Simulation summary

Q: What does a Pourbaix diagram (r²SCAN+rVV10, with tabulated energies of ions and oxides) give for AlPO4 (space group P-4n2) (pH: 7)?
A: The thermodynamic driving force for aqueous decomposition at pH 7 and a potential of 1.23 V is 0.12 eV atom⁻¹, the atomic fraction lost to dissolution or gas evolution at pH 7 and 1.23 V (excluding O and H) is 0.00 % and the volume of oxygen-bearing solid decomposition products relative to the original volume at 1.23 V and pH 7 is 1.0.

Task: estimate the a Pourbaix diagram (r²SCAN+rVV10, with tabulated energies of ions and oxides) result for Y2Be2[B2O6(OH)](OH)3 (space group P21) (pH: 7).
Answer: thermodynamic driving force for aqueous decomposition at pH 7 and a potential of 1.23 V 0.03 eV atom⁻¹, atomic fraction lost to dissolution or gas evolution at pH 7 and 1.23 V (excluding O and H) 67 % and volume of oxygen-bearing solid decomposition products relative to the original volume at 1.23 V and pH 7 0.2

Task: estimate the a Pourbaix diagram (r²SCAN, with tabulated energies of ions and oxides) result for antiperovskite La$_3$AlN (pH: 7).
Answer: thermodynamic driving force for aqueous decomposition at pH 7 and a potential of 1.23 V 6.97 eV atom⁻¹, atomic fraction lost to dissolution or gas evolution at pH 7 and 1.23 V (excluding O and H) 80 % and volume of oxygen-bearing solid decomposition products relative to the original volume at 1.23 V and pH 7 0.4